DFT results

HfTa2Si6 (No. 21), (001)-oriented surface, thickness t = 6.6 Å / PBEsol / density of states within about 0.2 eV of the Fermi energy: 0.939 states/eV per atom
1T'-MoTe2, free-standing 2D crystal, layer count 2 / LDA / electron work function: 4.7 eV; vs observed: MoTe2 (1T' (monoclinic), P21/m): work function = 4.5 eV (film, UPS)
WTi5C6 (No. 2) / LDA / lattice parameter a: 3.017 Å / unit-cell edge length b: 6.043 Å / cell parameter along the c axis: 6.735 Å
CdMgZn2O4 (Pm) / PBEsol / longitudinal sound velocity vl (polycrystalline): 5.640 km s⁻¹ / transverse sound velocity vt of the polycrystalline aggregate: 2.482 km s⁻¹ / elastic Debye temperature θD: 356.0 K
HfVS4 (No. 13), free-standing 2D crystal, layer count 2 / r2SCAN+rVV10 / density of states within about 0.2 eV of the Fermi energy: 0.351 states/eV per atom / spin polarization around the Fermi energy: 96.65 % / largest atomic spin magnetic moment: 1.198 μB
tetragonal BaFe2As2, (100)-oriented surface, thickness t = 4.0 Å / PBE (remark: doubtful) / E_vac − E_CBM: 4.1 eV
TiFeSb, thin (110)-oriented layer, roughly 8 Å in thickness, outermost Ti sites occupied by Zn / PBEsol / net magnetization: 0.2 μ_B/atom
Zn2CdMn3Te6 (No. 149) / SevenNet-l3i5 (machine-learned potential) (remark: not the ground state; doubtful: the cell and its end members may not have kept one structure) / mixing energy relative to CdMnTe2 and ZnMnTe2 in the P312 structure: -2.750 meV/atom
Sc5Al2N7 (C2/m), neutral Sc vacancy (site 2 of 3), 42-atom cell / PBEsol / average outward relaxation of the first-neighbor shell around the defect: 0.113 Å / maximum atomic displacement in the host lattice: 0.165 Å
Tl4In3GaSe8 (P-42m) / PET-OMAD-S (machine-learned potential) / transverse sound velocity vt of the polycrystalline aggregate: 1.354 km s⁻¹ / elastic Debye temperature θD: 150.5 K
CrGe2SeS2 (No. 71) / PBEsol / calculated bandgap energy: 0.0 eV
BAlAsBi (No. 160), (11-20)-oriented surface, thickness t = 5.9 Å / PBE+D4 (remark: doubtful: it includes the strain energy of another functional's geometry) / surface energy per unit area: 0.8 J m-2
Bi2O2Te (No. 139), P on the O site (PO), with 5.56% phosphorus / PBEsol / lattice parameter a: 4.001 Å / cell parameter along the c axis: 12.80 Å / average of the 4 shortest interatomic distances from the doping site: 2.589 Å / volumetric strain based on volume per atom: 3.085 %
Mn3Sn (No. 194), (0001)-oriented surface, thickness t = 8.6 Å / PBE / mean NN distance: 2.563 Å / film thickness measured between the outermost atomic centers: 7.072 Å / minimum interatomic distance: 2.464 Å
CuInSn2O6 (No. 146) / MACE-MPA-0 (machine-learned potential) / average volume per atom: 13 Å³ per atom
Bi2Sb4Te5Se (No. 156) / PBE+D4 / E_form: -0.2 eV atom⁻¹
ScPb2NbO6 (No. 38), neutral Pb vacancy (VPb), supercell of 30 atoms / PBE / calculated widest DOS gap near the Fermi level EF: 2.849 eV / calculated electronic gap between occupied and empty levels: 0.000 eV; vs observed: undoped ScPb2NbO6 (alloy, Pm-3m): band gap = 3.2 eV (optical absorption edge)
AgO4I (No. 121), (100)-oriented surface, thickness t = 10.4 Å / HSE06 / calculated minimum direct energy gap: 1.821 eV
LaPtInSi2 (No. 25) / PBE / lattice parameter a: 4.380 Å / unit-cell edge length b: 4.531 Å / cell parameter along the c axis: 10.40 Å
TaNbC (No. 156), neutral Ta vacancy (VTa), supercell of 27 atoms / r2SCAN / average outward relaxation of the first-neighbor shell around the defect: 0.094 Å / maximum atomic displacement in the host lattice: 0.094 Å
Hf2NiCu (No. 38), (010)-oriented surface, thickness t = 8.1 Å / PBEsol / mean NN distance: 2.558 Å / film thickness measured between the outermost atomic centers: 6.749 Å / minimum interatomic distance: 2.498 Å
Li4CdP2 (R-3m) / PBE / average volume per atom: 19 Å³ per atom
Ga2Al2GeO8 (No. 12), N on the O site (NO) (next to 1 Ga and 2 Ge), substituted fraction x = 1/16 / PBEsol / net spin magnetisation per cell: 1 μB / largest atomic spin magnetic moment: 0.577 μB
ordered MnSb0.75As0.25 (No. 187) / PBEsol (remark: doubtful: it includes the strain energy of another functional's geometry) / mixing energy relative to MnSb and MnAs in the P63/mmc structure: 35.90 meV/atom